crystal	symmetry	system	experiment	theory	remark	highest zone-center phonon frequency [cm⁻¹]
rhombohedral STeW	#160	shear strain of +2.25% between the [0001] and [1-100] directions	-	PBE+D3(BJ)	without LO-TO splitting	396
rock-salt sodium bromide	#225	-	NaBr (Fm-3m): highest zone-centre phonon = 135 cm⁻¹ (film, far-infrared transmission)	r²SCAN+rVV10	doubtful; without LO-TO splitting	146